InBP2 (R3m) by LDA => cell volume per atom 17.5 Å³ per atom
cuprostibite (dicopper antimonide) by PET-OMat-S (machine-learned potential) => cell volume per atom 16.5 Å³ per atom [expt.: volume = 16.28 Å³/atom (diffraction)]